[r2SCAN meta-GGA] L12 Pd3Sn (Pm-3m): formation energy = -0.49 eV atom⁻¹
[diffusion Monte Carlo] LiClO4 (Pnma), on the r2SCAN structure: atomisation energy per atom = 2.84 eV atom⁻¹
[HSEsol] FeAl2O4 (Fd-3m): spin magnetic moment of Fe = 3.28 μB
[revPBE+D3] B32 LiIn: volume = 18.8 Å³ per atom [measured: volume = 19.53 Å³/atom (diffraction)]
[r2SCAN+rVV10] double perovskite Ca2AlTaO6: lattice parameter along the a axis = 5.349 Å, b-axis length = 5.409 Å, length of lattice vector c = 9.276 Å, lattice parameter β = 125.07 degrees
[r2SCAN0] CeCu2Si2 (I4/mmm) (remark: in its own antiferromagnetic order): net magnetic moment μ = 0.00 Bohr magnetons per atom
[PBE0] CaSi2B2O8 (Pnma): static dielectric constant κ = 7.0 [measured: static permittivity = 6.74 (by parallel-plate capacitance, on a single crystal)]
[BEEF-vdW] cubic Laves phase ScCo2: lattice parameter along the a axis = 6.940 Å [measured: a = 6.921 Å (C15 Cu2Mg type)]
[r2SCAN+D4] cubic Tl2O3: lattice parameter along the a axis = 10.578 Å [measured: a = 10.59 Å (D5_3 (bixbyite type), diffraction)]
[r2SCAN meta-GGA] B2 NiGa (Pm-3m): formation energy = -0.36 eV atom⁻¹ [measured: formation enthalpy = -89.7 kJ/mol, or -0.465 eV per atom (give or take 0.02, by high-temperature direct synthesis calorimetry)]
[BLYP] Mn3Sn (P63/mmc): B_0 = 82 GPa [measured: bulk modulus = 64.5 GPa (hexagonal kagome, antiferromagnetic, single crystal, 300 K, resonant ultrasound spectroscopy)]
[HSE06+D3] CuP2 (P21/c): formation energy = -0.18 eV atom⁻¹ [measured: formation enthalpy = -29 kcal/mol (298 K)]
[G₀W₀@HSE06] bromellite (BeO), based on the r2SCAN crystal structure: calculated electronic band gap = 11.55 eV [measured: band gap = 10.5 eV (wurtzite, approximate value)]
[PBE0] alpha-ThC2 (C2/c): formation energy = -0.31 eV atom⁻¹ [measured: formation enthalpy = -117.2 kJ/mol (monoclinic, 298 K)]
[optB88-vdW] CrB-type ScSi (Cmcm): lattice parameter along the a axis = 3.991 Å, b-axis length = 9.890 Å, length of lattice vector c = 3.669 Å [measured: a = 3.988, b = 9.882, c = 3.659 Å (powder, experimental cell quoted from ICSD 42946, on the paper's own axes)]
[r2SCANh] chalcopyrite MnGeAs2, based on the r2SCAN crystal structure: calculated electronic band gap = 1.66 eV
[BEEF-vdW] TiBe12 (I4/mmm): lattice parameter along the a axis = 7.317 Å, length of lattice vector c = 4.158 Å [measured: a = 7.35 Å (Mn12Th type)]
[PBE+D3] Gd4GaSbS9 (Aea2): spin magnetic moment of Gd = 6.88 μB
[revPBE+D3] BiCdO2Cl (P21/m): lattice parameter along the a axis = 6.056 Å, b-axis length = 4.190 Å, length of lattice vector c = 7.610 Å, lattice parameter β = 101.49 degrees [measured: a = 7.588, b = 4.14, c = 6.059 Å (293 K, powder X-ray diffraction, on the paper's own axes)]
[r2SCAN+rVV10] CoP2 (P21/c): lattice parameter along the a axis = 5.508 Å, b-axis length = 5.513 Å, length of lattice vector c = 5.576 Å, lattice parameter β = 114.43 degrees [measured: a = 5.55, b = 5.54, c = 5.61 Å (powder, on the paper's own axes)]
[DFT (PBEsol)] BaZnP2O7 (P-1) (remark: of the electrons alone, at long wavelengths): refractive index n = 1.75, birefringence magnitude = 0.0594
[BLYP] AlB2-type MnB2: volume = 8.0 Å³ per atom [measured: volume = 7.92 Å³/atom (diffraction)]
[r2SCAN+D3] delta′-LiAl3 (Pm-3m): shear modulus of a randomly oriented polycrystal = 53.1 GPa, isotropic Young's modulus = 128 GPa, effective isotropic Poisson ratio = 0.208, single-crystal elastic constant C11 = 153 GPa, single-crystal elastic constant C12 = 33.6 GPa, single-crystal elastic constant C13 = 33.6 GPa
[DD-RSH-CAM with spin-orbit coupling] Rb2TeI6 (Fm-3m), r2SCAN+rVV10 optimized structure: calculated smallest valence-to-conduction band separation at the same k-point = 2.34 eV
[r2SCAN+D3] CaC2-type CeC2 (remark: in its own antiferromagnetic order): net magnetic moment μ = 0.00 Bohr magnetons per atom
[revPBE+D3] Ta2AlC MAX phase: lattice parameter along the a axis = 3.052 Å, length of lattice vector c = 13.786 Å [measured: a = 3.08 Å (powder, X-ray diffraction)]
[DFT (PBE)] Nd3Te4 (I-43d): volume = 31.1 Å³ per atom [measured: volume = 29.95 Å³/atom (diffraction)]
[AM05] NdAlGe (I41md): lattice parameter along the a axis = 4.206 Å, length of lattice vector c = 14.662 Å [measured: a = 4.236, c = 14.657 Å (LaPtSi-type tetragonal, 300 K, powder XRD)]
[r2SCAN meta-GGA] Tl2TeI6 (P21/c): formation energy = -0.45 eV atom⁻¹
[r2SCAN meta-GGA] A15-type V3Ge: spin magnetic moment of V = 0.13 μB
[r2SCAN0] BaCuSF (P4/nmm): formation energy = -2.42 eV atom⁻¹
[r2SCAN+rVV10] Ba6BiB3S12 (P21/c): atomisation energy per atom = 4.93 eV atom⁻¹